C14H8Br2 (P21): theory against experiment

Volume: measured: 11.65 Å³/atom (223 K, diffraction) | calculated: r2SCAN+rVV10 11.16 Å³/atom